Computed values

- Sn3C5 (space group P-43m): PET-OMat-S (machine-learned potential) V/N 13.1 Å3/atom
- SrTeF6 (space group Fm-3m): PBEsol electron effective mass 1.11 m0
- L10 CuAu (space group P4/mmm, No. 123): optB88-vdW DOS within ~0.2 eV of EF 0.298 states/eV per atom
- monoclinic Pt₂P₃N (space group P2₁, No. 4): PBEsol theoretical energy gap 0.28 eV
- trigonal GaB₂NP₂ (space group P3m1, No. 156): HSE06 theoretical min. direct gap 2.018 eV
- TaNbMo (space group I4/mmm): vdW-DF2 DOS within ~0.4 eV of EF 0.947 states/eV per atom
- orthorhombic Al₃CuPtRu (space group Amm2, No. 38): BLYP V/N 15.0 Å3/atom
- cubic Pb₃As₄ (space group P4̄3m, No. 215): r2SCAN formation energy per atom 0.14 eV atom⁻¹
- rhombohedral Zn₃CuCa₂ (space group R3̄m, No. 166): PET-MAD-S 1.6 (machine-learned potential) formation energy per atom -0.23 eV atom⁻¹
- trigonal TlBaO₆I (space group P312, No. 149): r²SCAN+D3(BJ)-ATM formation energy per atom -1.28 eV atom⁻¹
- monoclinic HfHgLaP₃ (space group P2₁/m, No. 11): MACE-MPA-0 (machine-learned potential) softest optical mode frequency at q = 0 (negative if unstable) 29.91 1/cm
- tetragonal GaV₄Ge (space group P4/mmm, No. 123), +2% biaxial (001) strain at constant perpendicular cell length: SevenNet-l3i5 (machine-learned potential) strain energy 11.02 meV/atom, average in-plane stress (tensile positive) 6.052 GPa
- hexagonal NiCuV (space group P6̄m2, No. 187): PBEsol theoretical energy gap 0.00 eV
- orthorhombic ordered Al₀.₅In₀.₂₅Ga₀.₂₅P₀.₂₅Sb₀.₇₅ (space group Amm2, No. 38): HSE06 V/N 28.3 Å3/atom
- monoclinic CuRhTe₄ (space group P2/m, No. 10), under 8 GPa pressure: BLYP DOS within ~0.2 eV of EF 0.448 states/eV per atom
- cubic Ca₆GeO₈ (space group Fm3̄m, No. 225): HSE06 theoretical energy gap 4.37 eV
- LaGa6Al (space group P4/mmm): PBEsol bulk modulus B0 71 GPa
- trigonal ordered W₀.₇₅Mo₀.₂₅S₀.₇₅Se₁.₂₅ (space group P3m1, No. 156): PET-OMAD-S+D3(BJ) (machine-learned potential) (remark: without LO-TO splitting) highest-frequency Γ mode without LO–TO splitting 421 1/cm
- cubic InCoMn₂ (space group F4̄3m, No. 216), -1.5% equibiaxial strain in (111): r2SCAN (remark: not the ground state) lattice parameter along the a axis 6.131 Å, mass density 8.177 g/cm3, average nearest-neighbor distance ⟨dNN⟩ 2.630 Å, shortest center-to-vertex distance in the In coordination polyhedron 2.650 Å, maximum distance from In to its first-shell neighbors 2.672 Å, (111) out-of-plane strain 1.103 %; vs lab value: unstrained InCoMn2 (F-43m): a = 6.142 Å (polycrystal, powder XRD)
- orthorhombic Ga₁₂Ru₃Fe (space group Amm2, No. 38): PET-MAD-S 1.6 (machine-learned potential) softest optical mode frequency at q = 0 (negative if unstable) 59.14 1/cm
- Sc3AlSi2 (space group Immm): PBEsol (remark: without LO-TO splitting) highest-frequency Γ mode without LO–TO splitting 375 1/cm
- tetragonal Hf₂Ge (space group I4/mcm, No. 140): r2SCAN electron-phonon resistivity at 300 K 22.9 μΩ-cm; vs lab value: resistivity 40 μΩ cm (polycrystal, 293 K, four-probe)
- rhombohedral ordered In₀.₅Al₀.₅P₀.₇₅Sb₀.₂₅ (space group R3m, No. 160), +2% equibiaxial strain in (112̄0): GW (G0W0@r²SCAN) theoretical min. direct gap 0.977 eV
- orthorhombic Co₂WTa₃ (space group Fmm2, No. 42), -0.75% equibiaxial strain in (001): EAM (force field) softest optical mode frequency at q = 0 (negative if unstable) 83.56 1/cm